Computed values

At the r²SCAN level, Li2AuSb (space group F-43m) (uniaxial [111] strain of +2.4%) shows a calculated band gap E_g of 0.00 eV.
As measured, unstrained CaH2O2 (P-3m1) has a volume of 10.96 Å³/atom (diffraction). At the PET-OMat-S+D3(BJ) (machine-learned potential) level, portlandite (CaH2O2) (biaxial ε_∥ = +0.75%, (0001) plane) shows a cell volume per atom of 10.7 Å³/atom.
According to GLLB-SC, CaTiO3 (space group Amm2) has a directional harmonic mean hole mass ⟨1/m_h*⟩⁻¹ of 1.419 mₑ.
At the Tersoff (force field) level, wurtzite Si0.5Ge0.5 (space group P63mc) (biaxial ε_∥ = +2.4%, (10-10) plane) shows a strain energy per atom of 13.69 meV atom⁻¹ and a half-trace of the in-plane stress tensor (compression negative) of 4.140 GPa.
According to BLYP+D3, CdZnSeTe (space group Pmm2) (biaxial ε_∥ = -2.4%, (100) plane) has a strain energy per atom of 8.430 meV atom⁻¹ and a half-trace of the in-plane stress tensor (compression negative) of -1.890 GPa.
At the GGA-PBE level, In3ScO6 (space group R3) (remark: doubtful) shows a directional harmonic mean hole mass ⟨1/m_h*⟩⁻¹ of 2.019 mₑ.
Experiment gives unstrained GeO2 (low-quartz structure, hexagonal, P3121) a = 4.97, c = 5.65 Å. Experiment gives unstrained GeO2 (α-quartz type, P3121) a density of 4.228 g/cm³ (298 K). According to GGA-PBE, alpha-quartz germanium dioxide (space group P3221) (biaxial ε_∥ = +2.4%, (0001) plane) has a lattice constant a of 5.210 Å, a lattice parameter c of 5.696 Å, a density of 3.892 g/cm3, a ⟨d_NN⟩ of 1.767 Å, a minimum distance from O to its nearest neighbors of 1.767 Å and a maximum first-shell O–neighbour separation r_max of 1.771 Å.
According to GGA-PBE, PdZnAl4 (space group I422) has a lattice constant a of 6.237 Å, a lattice parameter c of 5.021 Å, a density of 4.756 g/cm3, a ⟨d_NN⟩ of 2.622 Å, a minimum distance from Pd to its nearest neighbors of 2.510 Å and a maximum first-shell Pd–neighbour separation r_max of 2.678 Å.